Compound, Space group, Case, experiment, Functional, Remark, Result
RhIrO4, P21/c, -, -, r2SCAN meta-GGA, "metallic, and in good metals electrons carry most of the heat", Debye sound velocity 3.65 km s⁻¹; maximum sound velocity over all directions 7.99 km s⁻¹; minimum acoustic velocity v_min over all propagation directions 1.78 km s⁻¹; acoustic impedance Z (polycrystal) 63.1 MRayl; minimum lattice thermal conductivity at 300 K (Cahill model) 1.26 W/(m K)
BaPd2P, P4/nmm, -, -, r2SCAN meta-GGA, -, D_calc 6.87 g cm⁻³; cohesive energy of the solid 4.30 eV per atom; DOS at the Fermi level 0.31 per eV per atom
BaMg5Sb4, Pmmn, -, -, HSE06 hybrid DFT, -, theoretical band gap 1.0 eV
RhGe3P3, Cm, -, -, r2SCAN meta-GGA, -, formation enthalpy -0.3 eV per atom
CaSc2HfO6, R3, -, -, r2SCAN meta-GGA, -, cell volume per atom 12 Å³ per atom
CoMn2O6, P42/mnm, -, -, r2SCAN+U, -, magnetic moment per atom 0.0 μB/atom
MgCoGa2, C2/m, -, -, r2SCAN meta-GGA, -, highest magnetic moment on any atom 1.63 μ_B; magnetisation μ0M 0.00 T; absolute DOS spin polarization at EF 0.0 %; ferromagnetic stabilization energy relative to the lowest competing magnetic order -25 meV per magnetic atom
CaCoMnO5, P-1, -, -, PBE+U, -, D_calc 4.12 g cm⁻³
YCo4P3, P4/mmm, -, -, r2SCAN meta-GGA, -, cell volume per atom 13 Å³ per atom
RbAlSiS4, I-4, -, -, r2SCAN meta-GGA, -, theoretical hydrostatic band-gap deformation potential (∂Eg/∂ ln V) 0.13 eV; bandgap shift per unit pressure -11.6 meV per GPa; theoretical dE_g^dir/d ln V 0.59 eV
GdCuAl, P-62m, -, -, r2SCAN meta-GGA, -, G-modulus 48.5 GPa; elastic modulus (E) 122 GPa
ScMgGa, P4/nmm, -, -, r2SCAN meta-GGA, -, D_calc 3.79 g cm⁻³; energy relative to competing phases 86 meV per atom; cohesive energy of the solid 3.25 eV per atom; DOS at the Fermi level 0.57 per eV per atom
TiAl2, I4_1/amd, -, -, r2SCAN meta-GGA, -, G-modulus 90 GPa; elastic modulus (E) 215 GPa
Pb2CrWO6, I4mm, transition: Néel, -, "r2SCAN+U fit to orders, Monte Carlo", -, Néel temperature from energy mapping 162 K
ScNiAs, P-62m, -, -, the RPA on formation and cohesion (on PBEsol's orbitals), from grey As, random-phase-approximation (RPA) formation energy -1.03 eV per atom
Cr3Mn4C3, P6_3mc, without spin polarization, -, DFT (PBE), -, G-modulus 125 GPa; elastic modulus (E) 331 GPa
GaTeBr, Pnma, -, -, r2SCAN+D4, -, formation enthalpy -0.7 eV per atom
NaAcS2, I41/amd, -, -, r2SCAN+rVV10, -, magnetic moment per atom 0.0 μB/atom
Hf2IrGe, Pmc2_1, -, -, r2SCAN meta-GGA, -, D_calc 13.97 g cm⁻³; energy relative to competing phases 12 meV per atom; cohesive energy of the solid 6.82 eV per atom; DOS at the Fermi level 0.38 per eV per atom
Rb3NaMo2O8, P-3m1, -, optical gap 4.84 eV (UV-vis-NIR diffuse reflectance edge), HSE06 hybrid DFT, -, theoretical min. direct gap 6.28 eV; D_calc 3.75 g cm⁻³; energy relative to competing phases -2 meV per atom
GaAlS3, Cc, -, -, r2SCAN meta-GGA, -, magnetic moment per atom 0.0 μB/atom
Rb2LiLaBi2, P-4m2, -, -, r2SCAN meta-GGA, -, magnetic moment per atom 0.0 μB/atom
Na2Ga4O7, P-3, -, -, r2SCAN meta-GGA, -, theoretical min. direct gap 3.37 eV
Pt4AlSi, P31m, -, -, r2SCAN meta-GGA, -, D_calc 15.60 g cm⁻³; energy relative to competing phases 146 meV per atom; cohesive energy of the solid 5.88 eV per atom; DOS at the Fermi level 0.34 per eV per atom